DFT results

CdI2-type FeI2, atomically thin sheet, thickness of 3 layers by LDA (VWN) (remark: not the ground state) => density of states within about 0.2 eV of the Fermi energy 1.268 states/eV per atom, spin polarization near the Fermi level -97.55 %, max. atomic spin moment m_s 3.394 Bohr magnetons
Na2PtC2 (P-3m1, No. 164), (11-20)-oriented surface, 9.1 Å slab by SCAN => electron affinity (EA) 3.28 eV
IrCu2Al3 (Cmmm, No. 65), (100)-oriented surface, 6.3 Å slab by r2SCAN => WF 4.66 eV
CrFe2 (Fmmm, No. 69), (001)-oriented surface, 5.9 Å slab by PBEsol (remark: not the ground state) => magnetic moment per atom 1.18 μB/atom
SiC (P63/mmc, No. 194), (11-20)-oriented surface, 8.6 Å slab by revPBE => WF 5.04 eV; vs observed: SiC (6H, P63mc): work function 4.7 eV (300 K, n-type)
zinc-blende SnC by PBE => atomic volume 16.4 Å3/atom
rutile IrO2, gallium substitutional on iridium (Ga_Ir), 1/8 substitution by PET-OMAD-S (machine-learned potential) => energy of substitution -2.41 eV
GeBiInTe4 (R3m, No. 160) by PBE+rVV10L (remark: doubtful: the gap is so narrow that the bands may be crossed or inverted) => calculated band gap E_g 0.11 eV
TiPdSi2 (Pmn21, No. 31), (100)-oriented surface, 3.9 Å slab by r²SCAN+rVV10 => WF 4.65 eV
Ga3AlAsSb3 (R3m) by rev-vdW-DF2 => calculated E_gap (HOMO-LUMO) 0.116 eV
Ag2CuSn (Pmm2, No. 25), gallium substitutional on tin (Ga_Sn) (site 1 of 2), 12.5% Ga substitution by LDA => density of states within about 0.4 eV of the Fermi energy 0.250 states/eV per atom
Ge3Si (Imm2), (010) surface, 6.5 Å film, hydrogen-capped by HSE06@PBE => calculated band gap E_g 1.50 eV
SnGe2S5O (P1, No. 1) by r2SCAN (remark: doubtful) => harmonic average of the effective mass of holes over crystal directions 1.222 mₑ
RbO (Immm, No. 71) by r2SCAN => atomic volume 22.1 Å3/atom
Sc9B3InSn2 (P-3m1, No. 164) by PBEsol => atomic volume 19.6 Å3/atom
AlAs, (110) film, about 14 Å thick, with N for the outermost As by r2SCAN => ionisation energy 4.74 eV
InAlAs2 (P3m1, No. 156), (11-20)-oriented surface, 4.1 Å slab by r2SCAN => average nearest-neighbour interatomic distance 2.448 angstrom, vertical distance between the film's topmost and bottommost nuclei 2.754 angstrom, minimum interatomic distance 2.399 angstrom
AlBAs2 (P-4m2), neutral As-on-Al antisite, 32-atom cell, from the pure elements by LAK (remark: doubtful: it includes the strain energy of another functional's geometry) => ΔE_f 2.94 eV
MoSeTe (P63mc) by LDA => effective mass of electrons 0.51 mₑ
BiPO4 (Cmcm, No. 63), (001)-oriented surface, 7.2 Å slab by PBEsol => ionisation energy 7.23 eV
WSSe (P-6m2, No. 187), arsenic substitutional on selenium (As_Se), 1/8 substitution by PBE+D3(BJ) => unit-cell parameter a 3.212 angstrom, c-axis length 12.45 angstrom, mean dopant-site bond length (CN = 3) 2.556 angstrom, ΔV/V (per-atom volumes) -0.297 %
Ti6Ir7Al16 (Fm-3m), neutral Ti-on-Al antisite (13-fold site), 29-atom cell by r2SCAN => density of states within about 0.4 eV of the Fermi energy 0.447 states/eV per atom
SnSi2O6 (C2/c, No. 15), neutral vacancy on the tin sublattice (V_Sn), vs. pure elements, 36 atoms/cell by PBE (remark: doubtful: it includes the strain energy of another functional's geometry) => ΔE_f 11.54 eV
ScAlN2 (Pmmn, No. 59), (010)-oriented surface, 4.4 Å slab by PBEsol => surface energy γ 1.16 J m⁻²
WMoS4 (Cm, No. 8) by HSE06@PBE => calculated band gap E_g 1.31 eV; vs observed: WMoS4 (alloy, P63/mmc): band gap 1.4 eV (photoluminescence at ambient conditions)
tetragonal WSi2 (I4/mmm), Ge substituting for Si, 1 in 18 by PBEsol => density of states within about 0.4 eV of the Fermi energy 0.136 states/eV per atom
2H-TaS2 (P63/mmc) by PET-MAD-S 1.6 (machine-learned potential) (remark: doubtful: it includes the strain energy of another functional's geometry) => formation energy per atom -1.21 eV per atom; vs observed: formation enthalpy -354 kJ/mol, or -1.223 eV/atom (powder, Kubaschewski's thermochemical tables)
Bi4SeTe5, neutral vacancy on the bismuth sublattice (V_Bi) (next to 2 Se and 4 Te) in a sheet, 20 atoms per supercell by PBEsol (remark: doubtful: the moment doesn't fit the electron count, so bands are partly filled on this k-mesh) => total spin magnetic moment of the cell 0.863 Bohr magnetons, max. atomic spin moment m_s 0.112 Bohr magnetons
Al3P2As (Pmn21, No. 31), (100)-oriented surface, 9.9 Å slab by r²SCAN+D3(BJ) => electron affinity (EA) 4.58 eV
TaNbSb2 (Imm2), W substituting for Ta, 11.1% W by PBEsol => unit-cell parameter a 3.693 angstrom, length of lattice vector b 3.704 angstrom, c-axis length 12.04 angstrom, mean dopant-site bond length (CN = 6) 2.755 angstrom, ΔV/V (per-atom volumes) -0.439 %
PbSn2O3 (P21/m, No. 11), gold substitutional on tin (Au_Sn) (site 2 of 2), 1/8 substitution by LDA (remark: doubtful: it includes the strain energy of another functional's geometry) => energy of substitution 3.22 eV
HfZr3S8 (P-3m1, No. 164), atomically thin sheet, thickness of 2 layers by PBE+D3(BJ) => ionisation energy 6.37 eV